Simulation summary

Sb$_{2}$Sr$_{2}$MgFe$_{2}$O$_{8}$ [I4/mmm] by PBE+D3(BJ) -> highest spin magnetic moment among all atomic sites 2.234 μ_B
LaZn [Pm$\bar{3}$m] by PBEsol -> single-crystal elastic constant C44 39.25 GPa, isotropic Poisson ratio (VRH) 0.284, longitudinal acoustic velocity (polycrystalline average) 3.628 km s⁻¹, aggregate shear-wave velocity V$_{S}$ 1.994 km s⁻¹, Debye temperature from elastic wave velocities 225.9 K
Ag$_{6}$TeSe$_{5}$ [P3m1] by PBE -> density of states within about 0.4 eV of the Fermi energy 0.364 states/eV per atom
ordered Hf$_{0.2}$Zr$_{0.4}$Ti$_{0.4}$N [R3m], (0001) plane strained biaxially by +1.5%, remaining dimensions unchanged by MACE-MPA-0 (machine-learned potential) -> E$_{strained}$ − E$_{unstrained}$ 8.993 meV/atom, avg. in-plane stress (+ = tension) 8.387 GPa
PbCuPF [P4/mmm] by PET-MAD-S 1.6 (machine-learned potential) -> single-crystal elastic constant C44 18.64 GPa, isotropic Poisson ratio (VRH) 0.304, longitudinal acoustic velocity (polycrystalline average) 3.832 km s⁻¹, aggregate shear-wave velocity V$_{S}$ 2.035 km s⁻¹, Debye temperature from elastic wave velocities 253.2 K
MnZn$_{3}$ [P4/mmm], (100) in-plane biaxial strain of +0.75% by PBE -> density of states within about 0.4 eV of the Fermi energy 0.437 states/eV per atom, highest spin magnetic moment among all atomic sites 2.813 μ_B, E$_{strained}$ − E$_{unstrained}$ 0.607 meV/atom, avg. in-plane stress (+ = tension) 1.355 GPa [experiment: unstrained MnZn3 (α): ordered moment = 2.5 μB (for Mn, neutron diffraction)]
ordered In$_{0.8}$Ga$_{0.2}$As$_{0.4}$Sb$_{0.6}$ [Cm] by PBEsol -> a 14.67 angstrom, lattice constant b 4.444 angstrom, cell parameter along the c axis 10.86 angstrom, density ρ 5.638 g/cm3, ⟨d$_{NN}$⟩ 2.626 angstrom, conventional unit cell angle β 119.7 degrees
2H-aluminum monophosphide by GW (G₀W₀@PBEsol) -> calculated band gap E$_{g}$ 2.77 eV [experiment: AlP (zincblende, F-43m): band gap = 2.45 eV (298 K, indirect)]
wurtzite aluminium arsenide [P6$_{3}$mc] by PBEsol -> m$_{h}$* (harmonic average over directions) 0.284 m0, Hill shear modulus 38.00 GPa, Young's modulus E in the Hill approximation 97.02 GPa, single-crystal elastic constant C11 128.4 GPa, single-crystal elastic constant C12 50.69 GPa [experiment: AlAs (F-43m): shear modulus = 44 GPa, Young's modulus = 116 GPa]
Ta$_{2}$NbPO$_{10}$ [Pmm2] by r2SCAN (remark: doubtful) -> effective mass of electrons 0.91 m0
dibismuth triselenide, 2D form by PBEsol -> ionisation energy 5.92 eV
ordered Sc$_{0.75}$Al$_{0.25}$N [Cmmm], uniaxial strain ∥ [001]: +1% by CHGNet 0.3.0 (machine-learned potential) -> E$_{strained}$ − E$_{unstrained}$ 0.715 meV/atom, stress along the uniaxial loading direction (positive for tension) 1.863 GPa
marcasite-type iron diselenide by PET-OMat-S (machine-learned potential) (remark: without LO-TO splitting) -> highest Γ-point phonon frequency 304 1/cm
K$_{4}$MnCu$_{3}$F$_{12}$ [Cmmm] by PBE+U -> a 8.225 angstrom, lattice constant b 16.49 angstrom, cell parameter along the c axis 4.142 angstrom
RbTlBr$_{4}$ [P2$_{1}$/c] by PBEsol -> density ρ 4.628 g/cm3, ⟨d$_{NN}$⟩ 2.833 angstrom, a 8.221 angstrom, lattice constant b 7.345 angstrom, cell parameter along the c axis 7.424 angstrom, conventional unit cell angle β 102.7 degrees
rock-salt hafnium(III) nitride by PBE -> density of states within about 0.2 eV of the Fermi energy 0.298 states/eV per atom, mean magnitude of the group velocity on the Fermi surface 11.15 10⁵ m/s, Hill shear modulus 155.6 GPa, Young's modulus E in the Hill approximation 392.1 GPa, single-crystal elastic constant C11 599.6 GPa, single-crystal elastic constant C12 109.4 GPa [experiment: shear modulus = 174 GPa (rock salt), Young's modulus = 498 GPa (rock salt, orientation average from single-crystal elastic constants), C11 = 679 GPa (295 K, neutron scattering), C12 = 119 GPa (rock salt)]
GaB$_{2}$N$_{2}$P [P3m1] by LDA -> calculated lowest direct band-gap energy E$_{dir}$ 1.384 eV
zirconium(IV) oxide [Pca2$_{1}$], (100) plane strained biaxially by +2%, remaining dimensions unchanged by PBEsol -> static dielectric constant ε$_{0}$ 30.3 [experiment: unstrained ZrO2 (phase not stated): static permittivity = 25 (approximate value)]
KScHf$_{2}$O$_{6}$ [Amm2] by PBE -> mean atomic volume 14.0 Å3/atom
KCrAs [P4/nmm] by PBE -> density of states within about 0.2 eV of the Fermi energy 0.832 states/eV per atom, highest spin magnetic moment among all atomic sites 1.828 μ_B
Ge$_{2}$ZnO$_{3}$ [C2/m] by PBEsol -> m$_{h}$* (harmonic average over directions) 1.188 m0
rutile magnesium difluoride [P4$_{2}$/mnm], uniaxial strain ∥ [110]: -0.8% by vdW-DF-C09 -> m$_{h}$* (harmonic average over directions) 3.073 m0, E$_{strained}$ − E$_{unstrained}$ 0.459 meV/atom, stress along the uniaxial loading direction (positive for tension) -1.626 GPa
4H-SiC [P63mc], +2% biaxial strain in the (0001) plane by GFN1-xTB (tight binding) -> mean atomic volume 11.7 Å3/atom [experiment: unstrained SiC (51-layer polytype, R3m): volume = 10.34 Å³/atom (diffraction)]
cubic barium metastannate [Pm$\bar{3}$m], (110) plane strained biaxially by +2.4%, remaining dimensions unchanged by PBE -> ⟨d$_{NN}$⟩ 2.285 angstrom, distance from tin to the closest atom in its first coordination shell 2.112 angstrom, largest Sn–ligand distance in the first coordination shell 2.137 angstrom